Computed values

Crystal & Space group & Theory & V/N [Å³/atom] & lab value \\
\hline
K2Fe2PdO5 & R32 & r²SCAN & 15 & - \\
rhombohedral lithium orthotellurate & R3̄ & GGA-PBE & 11 & volume 9.69 Å³/atom (diffraction) \\
tetragonal Mo₂Si₆Ta & I4/mmm & r²SCAN & 14 & - \\
hexagonal LuN₂Nb & P6₃/mmc & r²SCAN & 12 & - \\
tetragonal Ru₃Sb₃TiZr₂ & I4̄m2 & r²SCAN & 20 & - \\
trigonal NaPa₂RbSe₆ & P3̄1m & r²SCAN+rVV10 & 35 & - \\
EuYON & P4/nmm & r²SCAN & 15 & - \\
LaGdC4 & Cmmm & r²SCAN & 16 & - \\
orthorhombic LiNb₃O₆ & Immm & r²SCAN+D4 & 12 & - \\
orthorhombic Cr₃La₂O₁₂ & C222 & r²SCAN & 19 & - \\
orthorhombic tin(II) oxide & Pca2₁ & optB86b-vdW & 19 & SnO (P4/nmm): volume 17.48 Å³/atom (diffraction) \\
monoclinic Co₂O₃Zn & Cc & r²SCAN & 12 & - \\
tetragonal H₃KLa & P4/nmm & GGA-PBE & 17 & - \\
Ba2CdO3 & Pnma & r²SCAN & 19 & - \\
orthorhombic B₄Mo₃Ni₂V & Pmm2 & r²SCAN & 10 & - \\
monoclinic CdCsKO₂ & C2/c & r²SCAN & 22 & - \\
orthorhombic lanthanum vanadium trioxide & Pnma & r²SCAN & 12 & volume 12.11 Å³/atom (diffraction) \\
rhombohedral H₆P₃Rh & R3̄c & r²SCAN & 10 & - \\
tetragonal BrNaO₄ & I4₁/a & r²SCAN & 13 & - \\
tetragonal F₆LiRbZr & P4/nmm & r²SCAN & 16 & - \\
Sc2TaCu2P4 & P-3m1 & r²SCAN & 16 & - \\
monoclinic CoNiO₆Sr₂ & C2/m & r²SCAN & 11 & - \\
hexagonal N₂NbY & P6₃/mmc & r²SCAN & 12 & - \\
LuPtSi & Pnma & r²SCAN & 18 & - \\
tetragonal ferrous orthotitanate & I4₁/a & r²SCAN+U & 11 & Fe2TiO4 (Fd-3m): volume 11.14 Å³/atom (diffraction) \\
rhombohedral barium calcium carbonate & R3̄c & PBE0 & 14 & BaCa(CO3)2 (P21): volume 13.45 Å³/atom (diffraction) \\
double perovskite LiNd₂O₆Os & - & r²SCAN & 12 & - \\
Th2Se3S & P21 & r²SCAN+rVV10 & 28 & - \\
rhombohedral DyLiS₂ & R3̄m & r²SCAN+rVV10 & 20 & - \\
tetragonal LaMnSb & P4/nmm & r²SCAN & 26 & - \\
cubic EuIn & Pm3̄m & r²SCAN & 31 & - \\
tetragonal LuO₆Sr₂Ta & I4/m & r²SCAN & 14 & - \\